Calculated properties

## tetragonal indium gallium aluminum arsenide (InGa₂AlAs₄) in I4̄2m, no. 121
r²SCAN results
V/N: 24.1 Å3/atom

## rhombohedral LaGaO₃
MACE-MPA-0+D3(BJ) (machine-learned potential) results
V/N: 11.9 Å3/atom
experiment: volume 11.91 Å³/atom (diffraction)

## tetragonal TaRhNiLi intermetallic in I4̄m2, no. 119
r2SCAN+rVV10 results
V/N: 13.2 Å3/atom

## SrZn2O3 in Immm
r²SCAN results
V/N: 12.3 Å3/atom

## orthorhombic lanthanum tungsten nitride (LaWN₃) in Pmc2₁, no. 26
LDA results
V/N: 12.5 Å3/atom

## monoclinic InGa₂Al₃As₄Sb₂ in Cm, no. 8, uniaxial strain ∥ [100]: +3%
HISS results
V/N: 25.8 Å3/atom

## rock-salt InAs in Fm-3m
PBEsol results
V/N: 22.6 Å3/atom
experiment: InAs (F-43m): volume 27.79 Å³/atom (diffraction)

## trigonal TiMo₃S₄Te₄ in P3m1, no. 156, uniaxial strain ∥ [112̄0]: -0.5%
rVV10 results
V/N: 22.6 Å3/atom

## triclinic CuAg₃Si₂Se₆ in P1, no. 1
r²SCAN results
V/N: 23.7 Å3/atom

## rhombohedral rubidium mercury phosphide (Rb₄HgP₂) in R3̄m, no. 166
MACE-MPA-0 (machine-learned potential) results
V/N: 40.8 Å3/atom

## tetragonal TaNb₂Mo₃ intermetallic in P4/mmm, no. 123
PBEsol results
V/N: 16.3 Å3/atom

## trigonal thallium calcium rhodium iodide (TlCaRhI₆) in P312, no. 149
PBEsol results
V/N: 38.8 Å3/atom